{"formula": "CaLa2Cu4Si4", "sg": "Immm", "xc": "r²SCAN", "remark": "metallic, and in good metals electrons carry most of the heat", "Pugh's ratio B/G": 1.77, "longitudinal wave velocity [km/s]": 5.46, "shear sound velocity [km/s]": 3.10, "average acoustic velocity [km/s]": 3.45, "Debye temperature θD [K]": 384, "κ_min [W m-1 K-1]": 0.91}
{"formula": "TmNiGa4", "sg": "Cmcm", "xc": "r²SCAN", "remark": "metallic, and in good metals electrons carry most of the heat", "Pugh's ratio B/G": 1.92, "longitudinal wave velocity [km/s]": 4.50, "shear sound velocity [km/s]": 2.50, "average acoustic velocity [km/s]": 2.78, "Debye temperature θD [K]": 326, "κ_min [W m-1 K-1]": 0.82}
{"formula": "orthorhombic calcium manganite", "xc": "r2SCAN+U", "Pugh's ratio B/G": 1.70, "longitudinal wave velocity [km/s]": 8.67, "shear sound velocity [km/s]": 4.98, "average acoustic velocity [km/s]": 5.53, "Debye temperature θD [K]": 757, "κ_min [W m-1 K-1]": 2.2, "experiment": "Debye temperature 648 K (200 K, calorimetric, heat capacity fit)"}
{"formula": "MnZnAg₂O₄", "sg": "P2/m", "xc": "r2SCAN+U", "Pugh's ratio B/G": 3.63, "longitudinal wave velocity [km/s]": 5.39, "shear sound velocity [km/s]": 2.42, "average acoustic velocity [km/s]": 2.73, "Debye temperature θD [K]": 355, "κ_min [W m-1 K-1]": 1.1}
{"formula": "Ga₃IrSc₃Ge₂", "sg": "P6̄2m", "xc": "r²SCAN", "remark": "metallic, and in good metals electrons carry most of the heat", "Pugh's ratio B/G": 1.54, "longitudinal wave velocity [km/s]": 5.39, "shear sound velocity [km/s]": 3.18, "average acoustic velocity [km/s]": 3.52, "Debye temperature θD [K]": 405, "κ_min [W m-1 K-1]": 0.98}
{"formula": "Nb₂AsP", "sg": "Imm2", "xc": "r²SCAN", "remark": "metallic, and in good metals electrons carry most of the heat", "Pugh's ratio B/G": 1.72, "longitudinal wave velocity [km/s]": 6.70, "shear sound velocity [km/s]": 3.83, "average acoustic velocity [km/s]": 4.26, "Debye temperature θD [K]": 495, "κ_min [W m-1 K-1]": 1.2}
{"formula": "Ru₄Cu₃O₁₂", "sg": "Im3̄", "xc": "r²SCAN", "remark": "metallic, and in good metals electrons carry most of the heat", "Pugh's ratio B/G": 2.21, "longitudinal wave velocity [km/s]": 7.65, "shear sound velocity [km/s]": 4.06, "average acoustic velocity [km/s]": 4.54, "Debye temperature θD [K]": 619, "κ_min [W m-1 K-1]": 1.8}
{"formula": "monoclinic magnesium pyroborate", "xc": "r²SCAN", "Pugh's ratio B/G": 1.95, "longitudinal wave velocity [km/s]": 8.59, "shear sound velocity [km/s]": 4.74, "average acoustic velocity [km/s]": 5.28, "Debye temperature θD [K]": 743, "κ_min [W m-1 K-1]": 2.2}
{"formula": "RhO₂ (rhodium dioxide)", "sg": "Pa3̄", "xc": "r²SCAN", "remark": "metallic, and in good metals electrons carry most of the heat", "Pugh's ratio B/G": 1.91, "longitudinal wave velocity [km/s]": 7.84, "shear sound velocity [km/s]": 4.35, "average acoustic velocity [km/s]": 4.85, "Debye temperature θD [K]": 682, "κ_min [W m-1 K-1]": 2.1}
{"formula": "rutile-type ruthenium dioxide", "xc": "r²SCAN", "Pugh's ratio B/G": 2.42, "longitudinal wave velocity [km/s]": 7.64, "shear sound velocity [km/s]": 3.94, "average acoustic velocity [km/s]": 4.41, "Debye temperature θD [K]": 600, "κ_min [W m-1 K-1]": 1.8, "experiment": "Debye temperature 587 K (single crystal, calorimetric, T^3 term of specific heat)"}
{"formula": "AlPd₅Nb", "sg": "P4/mmm", "xc": "r²SCAN", "remark": "metallic, and in good metals electrons carry most of the heat", "Pugh's ratio B/G": 2.40, "longitudinal wave velocity [km/s]": 5.27, "shear sound velocity [km/s]": 2.73, "average acoustic velocity [km/s]": 3.05, "Debye temperature θD [K]": 364, "κ_min [W m-1 K-1]": 0.96}
{"formula": "beta-tantalum oxynitride", "xc": "r²SCAN", "Pugh's ratio B/G": 2.06, "longitudinal wave velocity [km/s]": 6.63, "shear sound velocity [km/s]": 3.60, "average acoustic velocity [km/s]": 4.02, "Debye temperature θD [K]": 543, "κ_min [W m-1 K-1]": 1.6}
{"formula": "Sr₃B₂S₆", "sg": "C2/c", "xc": "r²SCAN", "Pugh's ratio B/G": 1.76, "longitudinal wave velocity [km/s]": 4.74, "shear sound velocity [km/s]": 2.69, "average acoustic velocity [km/s]": 2.99, "Debye temperature θD [K]": 311, "κ_min [W m-1 K-1]": 0.69}
{"formula": "In₂SrP₂", "sg": "R3̄m", "xc": "r2SCAN+rVV10", "Pugh's ratio B/G": 1.57, "longitudinal wave velocity [km/s]": 4.75, "shear sound velocity [km/s]": 2.79, "average acoustic velocity [km/s]": 3.09, "Debye temperature θD [K]": 310, "κ_min [W m-1 K-1]": 0.65}
{"formula": "V₄MnSe₈", "sg": "F4̄3m", "xc": "r²SCAN", "Pugh's ratio B/G": 1.96, "longitudinal wave velocity [km/s]": 4.38, "shear sound velocity [km/s]": 2.42, "average acoustic velocity [km/s]": 2.69, "Debye temperature θD [K]": 290, "κ_min [W m-1 K-1]": 0.67}
{"formula": "Bi₂ZnBa", "sg": "I4/mmm", "xc": "r2SCAN+rVV10", "remark": "metallic, and in good metals electrons carry most of the heat", "Pugh's ratio B/G": 1.65, "longitudinal wave velocity [km/s]": 2.93, "shear sound velocity [km/s]": 1.70, "average acoustic velocity [km/s]": 1.88, "Debye temperature θD [K]": 177, "κ_min [W m-1 K-1]": 0.35}
{"formula": "Au₃Mg₂Sc₂", "sg": "R3̄m", "xc": "r²SCAN", "remark": "metallic, and in good metals electrons carry most of the heat", "Pugh's ratio B/G": 2.54, "longitudinal wave velocity [km/s]": 3.74, "shear sound velocity [km/s]": 1.90, "average acoustic velocity [km/s]": 2.13, "Debye temperature θD [K]": 232, "κ_min [W m-1 K-1]": 0.56}
{"formula": "CaSr₄Ba", "sg": "C2/m", "xc": "r²SCAN", "remark": "metallic, and in good metals electrons carry most of the heat", "Pugh's ratio B/G": 1.88, "longitudinal wave velocity [km/s]": 2.80, "shear sound velocity [km/s]": 1.56, "average acoustic velocity [km/s]": 1.74, "Debye temperature θD [K]": 135, "κ_min [W m-1 K-1]": 0.22}
{"formula": "Ba₂SiSe₅", "sg": "Cm", "xc": "r2SCAN+rVV10", "Pugh's ratio B/G": 2.95, "longitudinal wave velocity [km/s]": 3.13, "shear sound velocity [km/s]": 1.51, "average acoustic velocity [km/s]": 1.70, "Debye temperature θD [K]": 162, "κ_min [W m-1 K-1]": 0.35}
{"formula": "Co₄NbSc", "sg": "F4̄3m", "xc": "r²SCAN", "remark": "metallic, and in good metals electrons carry most of the heat", "Pugh's ratio B/G": 2.49, "longitudinal wave velocity [km/s]": 5.79, "shear sound velocity [km/s]": 2.96, "average acoustic velocity [km/s]": 3.32, "Debye temperature θD [K]": 418, "κ_min [W m-1 K-1]": 1.2}
{"formula": "BiMg₄", "sg": "I4/m", "xc": "r²SCAN", "remark": "metallic, and in good metals electrons carry most of the heat", "Pugh's ratio B/G": 2.20, "longitudinal wave velocity [km/s]": 3.98, "shear sound velocity [km/s]": 2.11, "average acoustic velocity [km/s]": 2.36, "Debye temperature θD [K]": 244, "κ_min [W m-1 K-1]": 0.55}
{"formula": "RhLa₅S₄", "sg": "I4/mmm", "xc": "r2SCAN+rVV10", "remark": "metallic, and in good metals electrons carry most of the heat", "Pugh's ratio B/G": 2.10, "longitudinal wave velocity [km/s]": 4.73, "shear sound velocity [km/s]": 2.55, "average acoustic velocity [km/s]": 2.85, "Debye temperature θD [K]": 289, "κ_min [W m-1 K-1]": 0.63}
{"formula": "Ag₂Pt₂Pd₅", "sg": "P1̄", "xc": "r²SCAN", "remark": "metallic, and in good metals electrons carry most of the heat", "Pugh's ratio B/G": 3.29, "longitudinal wave velocity [km/s]": 4.31, "shear sound velocity [km/s]": 2.00, "average acoustic velocity [km/s]": 2.26, "Debye temperature θD [K]": 270, "κ_min [W m-1 K-1]": 0.75}
{"formula": "Sn₂MoTi₅", "sg": "I4/mmm", "xc": "r²SCAN", "remark": "metallic, and in good metals electrons carry most of the heat", "Pugh's ratio B/G": 2.42, "longitudinal wave velocity [km/s]": 5.46, "shear sound velocity [km/s]": 2.82, "average acoustic velocity [km/s]": 3.16, "Debye temperature θD [K]": 362, "κ_min [W m-1 K-1]": 0.91}